Computed values

Q: What does Boltzmann equation in r²SCAN+rVV10, with In's mass set to 27 give for CuAu-ordered InAlAs2 [P-4m2] (temperature: 300, mass of: In, mass: 27.0)?
A: The off-diagonal share of the phonon thermal conductivity at room temperature from r2SCAN Boltzmann transport with one atomic species assigned a different mass is 0.12 %, the r2SCAN BTE 4ph share of heat-carrying phonon scattering at room temperature with mass substitution on one element is 17.8 %, the mean free path above which phonons carry half of the heat at room temperature (Boltzmann transport equation, r²SCAN, altered mass for one element) is 300.7 nm, the BTE-calculated LTC along the a axis at room temperature using r2SCAN with one element assigned a different mass is 48.24 W/(m·K), the b-axis lattice thermal conductivity at room temperature (BTE, r2SCAN) with the atomic mass of one element changed is 48.24 W/(m·K) and the phonon thermal conductivity in the c direction at room temperature from the BTE with r2SCAN force constants and one element assigned a different mass is 42.96 W/(m·K).

Experiment gives HfSiSe (P4/nmm) a volume of 18.27 Å³/atom (diffraction).
Q: What does DFT (r2SCAN) give for hafnium silicon selenide [No. 129]?
A: The mean atomic volume is 19.2 Å3/atom.